Simulation summary

At the PET-MAD-S 1.6+D3(BJ) (machine-learned potential) level, InGa2As3 [Cm] shows a mean atomic volume of 24.3 Å^3/atom.
According to PBEsol, tetragonal MgHgS2 [P-4m2] has a minimum optical phonon frequency ω_min at the Γ point (imaginary modes negative) of 52.91 cm^-1.
According to rVV10, trigonal Ge2SbGaTe5 [P3m1] (P3m1 chemical order, 10% hetero-pairs) (remark: doubtful: the average over energy may be far from the value at the Fermi level itself, and can even change the other way) has a density of states N(E) averaged over approximately E_F ± 0.4 eV of 0.369 states/eV per atom.
At the PBEsol level, GeSi7 [Cm] (+3.6% biaxial strain in the (001) plane, other dimensions held) shows a mean nearest-neighbour distance of 2.402 Å, a d_min(Ge–first shell) of 2.439 Å and a first-shell Ge bond distance (max.) of 2.480 Å.
Measurements on unstrained SrCoO3 (cubic perovskite, Pm-3m) find an ordered moment of 2.1 μB (polycrystal, for Co, electrochemical synthesis). At the SCAN level, cubic perovskite SrCoO3 [Pm-3m] (-1.6% biaxial strain in the (001) plane) shows a density of states N(E) averaged over approximately E_F ± 0.2 eV of 0.624 states/eV per atom, a degree of spin polarisation around E_F of -69.91 % and a largest single-site spin moment (m_max) of 2.159 Bohr magnetons.
According to PBEsol, monoclinic K2LaScTe4 [C2/m] has a bulk modulus of 29 GPa.
According to LDA, hexagonal LaZn3Si2 [P6/mmm] has a density of states N(E) averaged over approximately E_F ± 0.2 eV of 0.425 states/eV per atom.
At the GFN1-xTB (tight binding) level, monoclinic SiGe [P21/m] (under biaxial strain of +2% in the (001) plane, other dimensions fixed) (remark: doubtful: the gap is so narrow that the bands may be inverted) shows a hole effective mass m_h* harmonically averaged over directions of 0.166 mₑ.
At the LDA level, cubic HfS2 [Fm-3m] shows a formation energy per atom of -1.41 eV per atom.
At the PBEsol level, hexagonal TiWN2 [P-6m2] shows an a-axis lattice constant of 2.867 Å, a cell length c of 5.423 Å, a density ρ of 11.17 g cm⁻³, a mean nearest-neighbour distance of 2.130 Å, a d_min(N–first shell) of 2.119 Å and a first-shell N bond distance (max.) of 2.160 Å.
According to PBE, tetragonal Ga2NAs [P-4m2] has a density ρ of 5.579 g cm⁻³, a mean nearest-neighbour distance of 2.195 Å, an a-axis lattice constant of 3.675 Å, a cell length c of 10.07 Å and a mean N-site bond distance (CN = 4) of 2.078 Å.
At the EAM (force field) level, cubic FeAg3 [Pm-3m] (remark: not the ground state) shows a bulk modulus of 132 GPa.
When ZnTe (zinc blende, F-43m) is measured, the highest zone-centre phonon is 177 cm⁻¹ (single crystal, 300 K, off-resonance Raman). According to LDA, hexagonal ZnTe [P6422] (remark: without LO-TO splitting) has an ω_max(Γ) of 217 cm^-1.
According to PBE, monoclinic Li4H3O3Cl [P21/m] (remark: without LO-TO splitting) has an ω_max(Γ) of 3692 cm^-1.
As measured, unstrained SiC (3-layer polytype, F-43m) has a highest zone-centre phonon of 795 cm⁻¹ (Raman). According to PBEsol, 4H-SiC [P63mc] (-3% uniaxial strain along [0001], other dimensions held) (remark: without LO-TO splitting) has an ω_max(Γ) of 955 cm^-1.
According to PET-OMat-S+D3(BJ) (machine-learned potential), rock-salt MgO (under biaxial strain of +4.5% in the (111) plane, other dimensions fixed) has a total energy per atom referenced to zero strain of 44.53 meV per atom and an avg. in-plane stress (+ = tension) of 15.47 GPa.